Computed values

compound  space group  system  theory  remark  result  lab value
orthorhombic HgZn3S2Se2  Pmm2  -  PBEsol+D3(BJ)  -  softest optical mode frequency at q = 0 (negative if unstable) 19.14 cm⁻¹  -
BaCaTi2O6  Amm2  -  PBEsol  -  hole effective mass (harmonic mean over directions) 1.310 m0  -
rhombohedral LiNO3  R-3c  +1% axial strain along [11-20] at fixed cross-section  PBE0@PBE  -  computed minimum vertical band gap 6.384 eV  -
orthorhombic potassium silver vanadium selenide (K2AgVSe4)  Fddd  -  PET-OMat-S+D3(BJ) (machine-learned potential)  -  atomic volume 27.4 Å³ per atom  volume 28.67 Å³/atom (diffraction)
B2 CoAl  -  -  PET-OMat-S (machine-learned potential)  -  atomic volume 11.6 Å³ per atom  -
Pb2SnTiO6  Amm2  -  PBEsol  -  crystallographic density D_x 8.577 g/cc; average nearest-neighbour interatomic distance 2.044 angstrom; a-axis lattice constant 3.993 angstrom; unit-cell edge length b 7.963 angstrom; c 8.245 angstrom; mean distance between the tin site and the 6 closest atoms 2.058 angstrom  -
hexagonal intermetallic MoSn  P6_3mc  -  WC  doubtful  electronic DOS in a window of about ±0.2 eV centered on the Fermi energy 0.438 states/eV per atom  -
monoclinic scandium indium nitride (ScIn3N4)  Pm  -  PBEsol  -  hole effective mass (harmonic mean over directions) 0.321 m0  -
Au3CuSn4  P2/m  -3% uniaxial strain along [001]  PET-OMat-S (machine-learned potential)  -  atomic volume 22.6 Å³ per atom  -
rhombohedral HfSiC2  R3m  -  PBEsol  without LO-TO splitting  highest Γ-point phonon frequency 780 cm⁻¹  -
orthorhombic P2Se5  Fdd2  biaxial ε_∥ = -2.4%, (100) plane  PBEsol  -  a-axis lattice constant 10.21 angstrom; unit-cell edge length b 21.92 angstrom; c 6.718 angstrom; crystallographic density D_x 4.038 g/cc; average nearest-neighbour interatomic distance 2.177 angstrom; shortest Se–neighbor distance in the first coordination shell 2.093 angstrom  -
Hf2Pt3Se10  P-3m1  -  PBE+D3(BJ)  -  atomic volume 21.8 Å³ per atom  -
rhombohedral NaPCrO4  R-3  -  PBE+U  -  max. atomic spin moment m_s 3.790 Bohr magnetons  -
trigonal Cd2STe  P3m1  P3m1 ordered phase, 12% dissimilar pairs  PBEsol  -  formation enthalpy -0.45 eV per atom  -
orthorhombic lithium indium lead oxide (LiInPb2O6)  Pmm2  -  MACE-MPA-0 (machine-learned potential)  -  softest optical mode frequency at q = 0 (negative if unstable) -62.54 cm⁻¹  -
Sc2BiAlO6  R3  -  LDA  -  hole effective mass (harmonic mean over directions) 1.710 m0  -